Calculations on Y3RhIr2 in Cmmm with DFT-r2SCAN yield a formation energy of -0.9 eV/atom.
Calculations on Ir3Si2 in P-3m1 with DFT-r2SCAN yield a reflectance (450 nm) of 46 %, a reflectance (550 nm) of 45 %, a reflectance (633 nm) of 43 % and a reflectance (650 nm) of 43 %.
Calculations on Nb4Rh5Ga in Pmmm with DFT-r2SCAN yield a mean Bader charge (Nb) of 1.09 e, a mean Bader charge (Rh) of -0.94 e and a mean Bader charge (Ga) of 0.34 e.
With r2SCAN+rVV10, we obtain for Ba2LaIn2Sb4 in C2/m an interband ε2 (0.5 eV) of 9.6, an interband ε2 (0.75 eV) of 8.5, an interband ε2 (1 eV) of 9.0, an interband ε2 (1.25 eV) of 8.0, an interband ε2 (1.5 eV) of 8.9 and an interband ε2 (2 eV) of 9.8.
With DFT-r2SCAN, we obtain for Zr3AuZn8 in R3m a states at the Fermi level per eV per atom of its element (Zr 4d) of 1.29, a states at the Fermi level per eV per atom of its element (Au 5d) of 0.16 and a states at the Fermi level per eV per atom of its element (Zn 3d) of 0.013.
Calculations on TlAlSiO4 in Pnma with DFT-r2SCAN yield a volume of 15 Å³/atom. Measurements on TlAlSiO4 (P21/c) find a volume of 15.04 Å³/atom (diffraction).
Calculations on Sc4AsS4 in I4/m with DFT-r2SCAN yield a reflectance (450 nm) of 31 %, a reflectance (550 nm) of 31 %, a reflectance (633 nm) of 28 % and a reflectance (650 nm) of 28 %.
With DFT-r2SCAN, we obtain for ScCd2Sn in P4/mmm a colour CIELAB (L*) of 84, a colour CIELAB (a*) of -2, a colour CIELAB (b*) of 10 and a colour CIELAB (C*) of 10.
Calculations on PbC12N4H10Br2 in P-1 with r2SCAN+rVV10 yield a shear modulus of 5.3 GPa, a Young's modulus of 13.8 GPa, a Poisson ratio of 0.30, a density of 2.51 g/cm³, a hydrostatic bulk modulus of 7.8 GPa and a universal anisotropy index of 19.
Calculations on Cu5Ge2S7 in C2 with DFT-r2SCAN yield a volume of 18 Å³/atom.
Calculations on CrRh2 in Cmcm with DFT-r2SCAN yield a states at the Fermi level per eV per atom of its element (Cr 3d) of 0.72 and a states at the Fermi level per eV per atom of its element (Rh 4d) of 0.82.
Calculations on SrBSe3 in P2_1/c with r2SCAN+rVV10 yield a mean Bader charge (Sr) of 1.54 e, a mean Bader charge (B) of 0.87 e and a mean Bader charge (Se) of -0.80 e.
Calculations on Na2ZnFe(PO4)2 in P21/c with r2SCAN+U yield a field gradient Vzz (Na) of -0.99 ×10²¹ V/m², a field gradient's asymmetry (Na) of 0.92, a quadrupole coupling size (Na) of 2.49 MHz, a highest NQR line (Na) of 1.41 MHz, a field gradient Vzz (Zn) of -8.48 ×10²¹ V/m² and a field gradient's asymmetry (Zn) of 0.91.
Calculations on Li5Mn6O12 in P1 with r2SCAN+U yield an electron density of states mass of 6.1 m_e, an effective density of conduction states at 300 K of 3.8e+20 per cm³, a distance to the next conduction band of its spin of 0.30 eV, a hole mass of 4.5 m_e, a hole density of states mass of 6.6 m_e and an effective density of valence states at 300 K of 4.2e+20 per cm³.
Calculations on BaMgZnIn2 in I-4m2 with DFT-r2SCAN yield a states at the Fermi level of 0.40 per eV per atom.
With DFT-r2SCAN, we obtain for BaSr2Ga2Al3 in P6_3/mmc a volume of 26 Å³/atom.
With r2SCAN+rVV10, we obtain for Sc2VTe4 in Cm a net magnetic moment of 0.0 μB/atom.
Calculations on Cs2ReH9 in P-62m with DFT-r2SCAN yield an electrons per atom (filled shells, Cs 5p) of 6.0, a band centre from the valence band top (filled shells, Cs 5p) of -6.39 eV, an electrons per atom (filled shells, Re 5d) of 6.1, a band centre from the valence band top (filled shells, Re 5d) of -1.11 eV, an electrons per atom (filled shells, H 1s) of 1.2 and a band centre from the valence band top (filled shells, H 1s) of -1.11 eV.
Calculations on MnAu5Zn6 in Immm with DFT-r2SCAN yield a calculated band gap with spin-orbit coupling of 0.00 eV.
Calculations on Ga2GeCl8 in C2/m with r2SCAN+rVV10 shifted to the HSE06 gap yield a refractive index at long wavelengths of 1.85, an electronic permittivity of 3.44, a refractive index at 589 nm of 1.90, a birefringence at long wavelengths of 0.093, a birefringence at 589 nm of 0.103 and a Abbe number of 25.
With r2SCAN+rVV10, we obtain for Ba8Bi5Se in I-4 a states at the Fermi level of 0.64 per eV per atom.
With r2SCAN+rVV10, we obtain for AgHgSe in C2/m a mean electron effective mass of 0.31 m_e.
With r2SCAN+rVV10, we obtain for C12H16AuS8 in P1 a formation energy of 0.0 eV/atom.
Calculations on CuIn5S8 in C2 with DFT-r2SCAN yield a bulk over shear modulus of 1.95, a longitudinal sound speed of 3.74 km/s, a transverse sound speed of 2.06 km/s, a mean sound speed of 2.30 km/s, a Debye temperature of 234 K and a minimum lattice thermal conductivity of 0.51 W/(m K).